DFT results

* magnesium metasilicate post-perovskite, +2.4% uniaxial strain along [100]: r2SCAN volume 8.3 Å³/atom [expt.: unstrained MgSiO3 (Pbca): volume = 10.42 Å³/atom (diffraction)]
* Mn$_{3}$Pt$_{4}$In [I4/mmm]: PBEsol (remark: not the ground state) volume 15.0 Å³/atom
* ZrN$_{2}$O$_{6}$F$_{2}$ [P$\bar{3}$m1]: SevenNet-0+D3(BJ) (machine-learned potential) volume 12.3 Å³/atom
* HfTi2PdNi3P4 [Pm], -2% biaxial strain in the (001) plane: PBEsol volume 13.5 Å³/atom
* ReWCr$_{10}$ [P$\bar{1}$]: HISS volume 11.8 Å³/atom
* Sn$_{4}$SSe$_{2}$Te [P4/mmm]: r2SCAN volume 27.9 Å³/atom
* Fe6Cu3PdNi2 [P4/mmm], -0.75% biaxial strain in the (001) plane: PBEsol volume 11.4 Å³/atom
* TlCuSe [P4/nmm]: optB88-vdW (remark: doubtful: it relaxed to a cell whose proportions differ from the given one's by over 8%) volume 23.5 Å³/atom
* Zn2Si2PSb2As [C2], +1.5% biaxial strain in the (001) plane: PBEsol volume 23.8 Å³/atom
* Ta$_{4}$Mo$_{3}$Ir [Pmmm], +0.8% biaxial strain in the (001) plane: PET-MAD-S 1.6 (machine-learned potential) volume 16.7 Å³/atom
* CdBeSeTe [R3m]: r2SCAN volume 25.7 Å³/atom
* zirconium molybdate [P$\bar{3}$m1], +1% uniaxial strain along [1-100]: r2SCAN+D3(BJ) (remark: doubtful: it relaxed to a cell whose proportions differ from the given one's by over 8%) volume 15.5 Å³/atom [expt.: unstrained ZrMo2O8 (C2/c): volume = 13.00 Å³/atom (diffraction)]